Compound & Symmetry & System & measured & Theory & Remark & Result \\
\hline
PbSn4S5 & I4 & (100) surface, 4.6 Å film & - & r²SCAN & - & electron affinity 4.02 eV \\
RhTeBr & P2$_1$/m & freestanding sheet, 2L & - & HSE06+D3 & - & electron affinity 5.20 eV \\
MoCa$_2$O$_5$ & C2 & - & - & GGA-PBEsol & - & lowest optical phonon at the zone centre (negative if imaginary) 160.7 cm⁻¹ \\
AlTa$_3$ & Cmcm & (001)-oriented surface, d$_{slab}$ = 7.0 Å & - & r²SCAN & - & surface energy 2.52 J/m2 \\
Ag$_3$Mg$_4$ & R$\bar{3}$ & neutral Ag vacancy (V$_{Ag}$), 28-atom host supercell & - & r²SCAN & - & largest shift of a host atom 0.200 Å \\
Au$_2$Co$_3$Ta$_2$ & R$\bar{3}$m & - & - & PBEsol+SOC & - & density of states within about 0.2 eV of the Fermi level 0.822 states/eV per atom \\
CaLaYAg & P4mm & (110) surface, 12.8 Å film & - & r²SCAN & - & mean distance to the nearest neighbour 3.134 Å; distance between the film's outermost nuclei 10.40 Å; shortest distance between two atoms 2.962 Å \\
Sn$_2$In$_2$O$_7$ & C2/m & - & - & GGA-PBEsol & - & computed band gap 1.16 eV \\
Al$_9$CoMo$_2$ & P1 & neutral Al antisite on the Mo site (Al$_{Mo}$) (next to 9 Al and 3 Co), 36-atom host supercell & - & BEEF-vdW & - & density of states within about 0.4 eV of the Fermi level 0.418 states/eV per atom; spin polarisation near the Fermi level -10.35 %; net spin moment of the cell 2.377 μB; largest spin moment on one atom 0.565 μB \\
SnGe$_5$Te$_6$ & Pm & Sb-on-Ge substitution (Sb$_{Ge}$) (site 3 of 3), 1 out of 10 & - & r²SCAN & - & substitution energy 0.57 eV \\
Sn5CGe4 & I-4 & - & - & PET-MAD-S 1.6 (machine-learned potential) & - & bulk modulus 62 GPa \\
SnIn$_2$Ag$_7$ & Cm & - & - & PET-OMat-S (machine-learned potential) & - & transverse speed of sound in a polycrystal 1.189 km/s; elastic Debye temperature 148.8 K \\
orthorhombic SnTi$_3$ & - & - & - & r²SCAN & - & density of states within about 0.4 eV of the Fermi level 1.029 states/eV per atom \\
Al$_3$NiRh$_2$ & P4/mmm & - & - & SevenNet-l3i5 (machine-learned potential) & - & volume 13.2 Å³/atom \\
Al$_4$Ga$_4$TeSe$_7$ & P3m1 & Zn-on-Ga substitution (Zn$_{Ga}$) (site 2 of 4), 1 out of 16 & - & rVV10 & - & substitution energy 0.65 eV \\
AlV$_5$ & Cmmm & (100)-oriented surface, d$_{slab}$ = 8.6 Å & - & r²SCAN & - & mean distance to the nearest neighbour 2.511 Å; distance between the film's outermost nuclei 6.524 Å; shortest distance between two atoms 2.451 Å \\
InMo$_3$Cr$_2$V$_6$ & Immm & - & - & LDA & - & density of states within about 0.4 eV of the Fermi level 0.844 states/eV per atom \\
NiPd$_5$ & P4/mmm & (110)-oriented surface, d$_{slab}$ = 7.7 Å & - & HSE06 & doubtful: it includes the strain energy of another functional's geometry & surface energy 1.41 J/m2 \\
wurtzite GaP & P63mc & (11-20) surface, 3.8 Å film & GaP (wurtzite, P63mc): band gap = 2.13 eV (nanostructure, 4 K) & r²SCAN & - & computed smallest direct gap 2.309 eV \\
PdNb$_4$Ta$_5$ & P4/mmm & - & - & rev-vdW-DF2 & - & density of states within about 0.2 eV of the Fermi level 1.066 states/eV per atom \\
monoclinic In$_2$Ge$_2$O$_7$ & - & Te-on-In substitution (Te$_{In}$), 1 out of 8 & - & r²SCAN & - & lattice constant a 6.783 Å; lattice constant b 8.830 Å; lattice constant c 4.915 Å; mean distance from the doped site to its 6 nearest neighbours 2.220 Å; change in volume per atom 1.049 % \\
Fe$_4$MoTa & P$\bar{3}$m1 & (10$\bar{1}$0)-oriented surface, d$_{slab}$ = 4.0 Å & - & r²SCAN & doubtful & work function 4.29 eV \\
RhIr$_4$Y$_2$B$_4$ & Fmmm & - & - & BEEF-vdW & - & density of states within about 0.4 eV of the Fermi level 0.281 states/eV per atom \\
Sn$_3$Ge$_3$Si$_5$C & Cm & - & - & PET-OMat-S (machine-learned potential) & - & longitudinal speed of sound in a polycrystal 5.281 km/s; transverse speed of sound in a polycrystal 3.072 km/s; elastic Debye temperature 357.9 K \\